Computed values

MnP-type PdSi, (001) biaxial strain, ε = -2% | HSE (remark: without LO-TO splitting) | ω_max(Γ) 404 cm⁻¹
GaCl2I (P-1) | r2SCAN+D3(BJ) (remark: without LO-TO splitting) | ω_max(Γ) 419 cm⁻¹
Cs2Te5 (C2/m, monoclinic) | GGA-PBEsol (remark: without LO-TO splitting) | ω_max(Γ) 149 cm⁻¹
Fr2KYI6 (Fm-3m, cubic) | PET-MAD-S 1.6 (machine-learned potential) (remark: without LO-TO splitting) | ω_max(Γ) 157 cm⁻¹
Al5P2AsSb2 (R3m, rhombohedral), (0001) biaxial strain, ε = -3% | GGA-PBEsol (remark: without LO-TO splitting) | ω_max(Γ) 438 cm⁻¹
Rb3RhH6 (Fm-3m, cubic) | GGA-PBEsol (remark: without LO-TO splitting) | ω_max(Γ) 1937 cm⁻¹
CdHg4Te5 (I-4) | r²SCAN (remark: without LO-TO splitting) | ω_max(Γ) 145 cm⁻¹; vs experimental value: Hg0.8Cd0.2Te (alloy, F-43m): highest zone-centre phonon = 153.7 cm⁻¹ (film, 30 K, far-infrared reflectivity)
CrMn2Ni (Fm-3m, cubic) | DFT-LDA (remark: doubtful; without LO-TO splitting) | ω_max(Γ) 245 cm⁻¹